First-principles data

- VPtS2Se2, two-dimensional crystal, with the lattice vectors of VSnS2Se2: PBE density of states within about 0.2 eV of the Fermi level 0.366 states/eV per atom, spin polarisation near the Fermi level 80.54 %, largest spin moment on one atom 1.164 μB
- orthorhombic ordered PbZr0.5Ti0.5O3 (space group Pmm2, No. 25), biaxially strained by +2.4% in the (010) plane: r2SCAN+rVV10 (remark: doubtful) mean electron effective mass 0.54 m_e
- willemite-II Si3N4: r2SCAN (remark: without LO-TO splitting) highest zone-center phonon frequency 943 cm-1; vs lab value: Si3N4 (P63/m): highest zone-centre phonon 1047 cm⁻¹ (Raman)
- orthorhombic ordered Ge0.75Si0.25O2 (space group Immm, No. 71): revTPSS (remark: doubtful: it includes the strain energy of another functional's geometry) energy relative to the Cmmm order 5.498 meV/atom
- tetragonal Ga2AlP3 (space group I-4m2, No. 119), biaxially strained by +0.75% in the (001) plane: PBE volume 21 Å³/atom
- rhombohedral SrSnS3 (space group R3m, No. 160): PBE (remark: doubtful: it includes the strain energy of another functional's geometry) formation energy -0.7 eV/atom
- cubic perovskite CsHgF3: PBEsol bulk modulus 57 GPa
- RhCo3Ni4Al8 (space group P4/mmm), +2.4% uniaxial strain along [001], other dimensions held: PBEsol density of states within about 0.4 eV of the Fermi level 0.507 states/eV per atom